DFT results

formula	symmetry	system	functional	remark	result	lab value
BaTiF₆	Cmme, no. 67	-	PBEsol	-	E_form -3.57 eV atom⁻¹	-
K₃HF₂	Immm, no. 71	-	EV93	-	CBM effective mass 1.22 m_0	-
Ti₅MoSb₂	P4̄m2, no. 115	-	r2SCAN	-	N(E) within ~0.2 eV of E_F 1.383 states/eV per atom	-
Ca₄AsSbO	I4mm, no. 107	-	r2SCAN	-	E_form -1.91 eV atom⁻¹	-
Nb₂WC₂	R3m, no. 160	-	r²SCAN+SOC	-	atomic volume 12.4 Å3/atom	-
Mg2Zn3Se5	I-4m2	-	WC	-	E_form -0.86 eV atom⁻¹	-
Sr₂SCl₂	P3̄m1, no. 164	-	r²SCAN+D3(BJ)	doubtful: it relaxed to a cell whose proportions differ from the given one's by over 8%	CBM effective mass 0.58 m_0	-
RuRh₂Ga₃	P4/mmm, no. 123	-	HSE06	-	E_form -0.82 eV atom⁻¹	-
SnCdSeTe	P6₃mc, no. 186	-	r²SCAN+rVV10+SOC	doubtful: it includes the strain energy of another functional's geometry	E_form -0.34 eV atom⁻¹	-
Al₃PAs₂	P3m1, no. 156	+2.4% biaxial strain in the (0001) plane	DD-r²SCANH	-	theoretical E_g 2.19 eV	-
Y₄Se₃SCl₄	Fmm2, no. 42	+0.75% shear strain between [100] and [001]	rVV10	-	E(ε) − E(0) 0.031 meV/atom; tangential stress 0.046 GPa	-
ZrW₂AlC₂	P6₃/mmc, no. 194	-	r2SCAN	-	N(E) within ~0.4 eV of E_F 0.433 states/eV per atom	-
LaHI₂	R3m, no. 160	-	PET-MAD-S 1.6+D3(BJ) (machine-learned potential)	without LO-TO splitting	ω_max(Γ) 839 cm⁻¹	-
Ca₅Se₄Te	I4/m, no. 87	-	WC	-	directional harmonic mean hole mass ⟨1/m_h*⟩⁻¹ 0.364 m_0; Hill shear modulus 32.35 GPa; VRH Young's modulus 79.81 GPa; elastic stiffness constant C11 106.6 GPa; elastic stiffness constant C12 26.79 GPa	-
ZnAu2F8	C2/m	-	r²SCAN+rVV10	-	E_form -1.57 eV atom⁻¹	-
TaO	R3̄m, no. 166	at 16 GPa	r2SCAN	-	atomic volume 10.4 Å3/atom	TaO (Fm-3m) at ambient pressure: volume = 10.50 Å³/atom (diffraction)
Ba₃SiO₅	P4̄3m, no. 215	-	MACE-MPA-0+D3(BJ) (machine-learned potential)	without LO-TO splitting	ω_max(Γ) 833 cm⁻¹	-
FrNaTe	P4/nmm, no. 129	-	r2SCAN	-	theoretical E_g 2.20 eV	-
AgAuZnGeTe₄	I4̄, no. 82	-	PBEsol	-	elastic stiffness constant C44 25.20 GPa; VRH Poisson's ratio 0.341; isotropic aggregate V_P 3.374 km/s; polycrystalline shear wave velocity 1.658 km/s; θ_D from elastic constants 179.4 K	-
Sc₆Bi₂SbS₃	C2/m, no. 12	-0.8% uniaxial strain along [010]	MACE-MPA-0 (machine-learned potential)	without LO-TO splitting	ω_max(Γ) 289 cm⁻¹	-
BeCd₂S₃	P3̄m1, no. 164	-	N12-SX	-	theoretical lowest direct band-gap energy E_dir 1.956 eV	-
Cu4Zr2Se3S3	Cm	-	SG4	-	E_form -0.81 eV atom⁻¹	-
In₅P₂As₃	I4̄m2, no. 119	-	PBEsol	without LO-TO splitting	ω_max(Γ) 312 cm⁻¹	-
ZrInZn2	P4/mmm	-	LDA	-	atomic volume 17.2 Å3/atom	-
Ag₂Au	Cmcm, no. 63	on the lattice of Ag2In	PBEsol	-	room-temperature resistivity 4.6 μΩ cm	-
Bi₇SbO₁₂	P1, no. 1	-	r2SCAN	-	directional harmonic mean hole mass ⟨1/m_h*⟩⁻¹ 1.108 m_0; highest zone-center phonon frequency of the computed cell 641.2 cm⁻¹; mixing energy relative to Bi₂O₃ and Sb₂O₃ in the Pccn structure -2.779 meV/atom	-
Sr6Mg3Zn2Cu	Cmmm	-	HSE06	-	E_form -0.05 eV atom⁻¹	-
YNbSe₄	I4₁/a, no. 88	-	r2SCAN	doubtful	ε_∞ (isotropic average) 10.31; polarization-averaged long-wavelength refractive index 3.210	-
SrPbSn2O6	R3	+0.8% uniaxial strain along [0001]	PBEsol+D3(BJ)	-	E(ε) − E(0) 0.177 meV/atom; uniaxial stress (+ tensile, − compressive) 0.645 GPa	-
Hg₃Zn₃Se₄Te₂	Cm, no. 8	-	r2SCAN	-	E_form -0.45 eV atom⁻¹	-
KNaCu₂TeSe	C2/m, no. 12	-	r2SCAN	-	directional harmonic mean hole mass ⟨1/m_h*⟩⁻¹ 0.219 m_0; highest zone-center phonon frequency of the computed cell 208.6 cm⁻¹; mixing energy relative to KNaCu₂Te₂ and KNaCu₂Se₂ in the P3̄m1 structure 9.888 meV/atom	-
Fr2Ga2P2O	C2/m	-	r²SCANh	-	atomic volume 26.0 Å3/atom	-